Simulation summary

Q: What does r²SCAN+SOC give for orthorhombic CuScSrTe$_3$ [Cmcm]?
A: The calculated largest energy gap near the Fermi level is 0.319 eV and the calculated energy gap between occupied and unoccupied states is 0.319 eV.

Task: estimate the DD-r²SCANH result for orthorhombic TiZr$_2$GeO$_8$ [C222].
Answer: calculated largest energy gap near the Fermi level 5.284 eV and calculated energy gap between occupied and unoccupied states 5.284 eV

Q: What does hybrid DFT (HSE06) give for Sb substituting for As in Be2Si2P3As [C2] (1 in 6)?
A: The calculated largest energy gap near the Fermi level is 1.625 eV and the calculated energy gap between occupied and unoccupied states is 1.625 eV.

Task: estimate the HSE03 result for trigonal Al$_6$As$_5$Sb [P3m1].
Answer: calculated largest energy gap near the Fermi level 1.040 eV and calculated energy gap between occupied and unoccupied states 1.040 eV

Task: estimate the HSE06+D3(BJ) result for orthorhombic C$_3$N [Cmmm] (remark: doubtful: the k-mesh, or the interpolation on it, may be too coarse).
Answer: calculated largest energy gap near the Fermi level 0.272 eV and calculated energy gap between occupied and unoccupied states 0.272 eV

Q: What does r²SCAN+rVV10 give for tetragonal Zn$_4$S$_2$SeTe [P$\bar{4}$m2]?
A: The calculated largest energy gap near the Fermi level is 1.575 eV and the calculated energy gap between occupied and unoccupied states is 1.575 eV.

Task: estimate the DD-RSH-CAM result for the Zr$_{\mathrm{Zn}}$ defect in ZnTe (1 in 16).
Answer: calculated largest energy gap near the Fermi level 1.357 eV, calculated energy gap between occupied and unoccupied states 1.104 eV, net spin magnetization integrated over the cell 2 Bohr magnetons and largest local magnetic moment (spin contribution) 1.117 Bohr magnetons
In experiments on undoped ZnTe (F-43m), the band gap is 2.2 eV (approximate).

Task: estimate the hybrid DFT (HSE06) result for the Bi$_{\mathrm{Sb}}$ defect in tetragonal SnZnSb$_2$ [I$\bar{4}$2d] (1 in 16).
Answer: calculated largest energy gap near the Fermi level 0.394 eV and calculated energy gap between occupied and unoccupied states 0.394 eV
When undoped SnZnSb2 (I-42d) is measured, the band gap is 0.4 eV.

Task: estimate the DFT (r2SCAN) result for FeIn2Se4 [I-4].
Answer: calculated largest energy gap near the Fermi level 0.297 eV and calculated energy gap between occupied and unoccupied states 0.297 eV

Task: estimate the hybrid DFT (HSE06) result for orthorhombic Sc$_4$Y$_3$N$_7$ [Imm2].
Answer: calculated largest energy gap near the Fermi level 0.987 eV and calculated energy gap between occupied and unoccupied states 0.987 eV

Q: What does HSEsol give for the neutral V$_{\mathrm{O}}$ defect (site 1 of 4) in monoclinic NiCu$_2$SiO$_5$ [C2/m] (36-atom cell)?
A: The calculated largest energy gap near the Fermi level is 1.904 eV, the calculated energy gap between occupied and unoccupied states is 1.904 eV, the net spin magnetization integrated over the cell is 14 Bohr magnetons and the largest local magnetic moment (spin contribution) is 1.742 Bohr magnetons.

Q: What does DFT (r2SCAN) give for Sr3Ca5LuAs6 [C2/m] (close pair)?
A: The calculated largest energy gap near the Fermi level is 1.816 eV and the calculated energy gap between occupied and unoccupied states is 0.015 eV.

Q: What does DFT (r2SCAN) give for the In$_{\mathrm{Ge}}$ defect in chalcopyrite ZnGeAs$_2$ [I$\bar{4}$2d] (1 in 10)?
A: The calculated largest energy gap near the Fermi level is 0.570 eV and the calculated energy gap between occupied and unoccupied states is 0.000 eV.
Measurements on undoped ZnGeAs2 (chalcopyrite, I-42d) find a band gap of 1.15 eV (at Γ).

Q: What does DFT-LDA give for tetragonal AlB$_4$N$_4$As [I$\bar{4}$m2]?
A: The calculated largest energy gap near the Fermi level is 0.202 eV and the calculated energy gap between occupied and unoccupied states is 0.202 eV.

Task: estimate the rev-vdW-DF2 result for orthorhombic AgNa$_2$P [Cmcm].
Answer: calculated largest energy gap near the Fermi level 0.716 eV and calculated energy gap between occupied and unoccupied states 0.716 eV

Q: What does DD-r²SCANH give for Ti substituting for V in CoVO4 [C2/m] (1 in 6) (remark: doubtful)?
A: The calculated largest energy gap near the Fermi level is 1.695 eV.

Q: What does HISS give for Ga substituting for In in ScInMn2O6 [R3] (1 in 4) (remark: doubtful)?
A: The calculated largest energy gap near the Fermi level is 1.485 eV.

Q: What does hybrid DFT (HSE06) give for Sn substituting for Te (4-fold site) in Te4O9 [R-3] (1 in 8)?
A: The calculated largest energy gap near the Fermi level is 3.613 eV and the calculated energy gap between occupied and unoccupied states is 3.613 eV.

Task: estimate the hybrid DFT (HSE06) result for As substituting for Se (site 6 of 7) in W3MoSSe7 [Pm] (1 in 14).
Answer: calculated largest energy gap near the Fermi level 1.087 eV and calculated energy gap between occupied and unoccupied states 0.000 eV

Task: estimate the hybrid DFT (HSE06) result for orthorhombic B$_4$PAs$_2$Sb [Pmm2].
Answer: calculated largest energy gap near the Fermi level 1.209 eV and calculated energy gap between occupied and unoccupied states 1.209 eV

Task: estimate the DD-r²SCANH result for the Hg$_{\mathrm{Cd}}$ defect (next to 4 S) in trigonal Zn$_3$CdS$_3$Se [P3m1] (1 in 8).
Answer: calculated largest energy gap near the Fermi level 2.241 eV and calculated energy gap between occupied and unoccupied states 2.241 eV

Q: What does hybrid DFT (HSE06) give for YLuS3 [Cmcm]?
A: The calculated largest energy gap near the Fermi level is 1.565 eV and the calculated energy gap between occupied and unoccupied states is 1.565 eV.

Task: estimate the DFT (PBEsol) result for the Zn$_{\mathrm{Tl}}$ defect (site 1 of 2) in rhombohedral Tl$_2$ScRbCl$_6$ [R3] (12.5% Zn).
Answer: calculated largest energy gap near the Fermi level 2.895 eV and calculated energy gap between occupied and unoccupied states 0.210 eV

Task: estimate the RS-DDH result for the Ga$_{\mathrm{Si}}$ defect in tetragonal Sn$_2$HfSiO$_8$ [I$\bar{4}$m2] (1 in 4).
Answer: calculated largest energy gap near the Fermi level 3.703 eV, calculated energy gap between occupied and unoccupied states 0.836 eV, net spin magnetization integrated over the cell 1 Bohr magnetons and largest local magnetic moment (spin contribution) 0.204 Bohr magnetons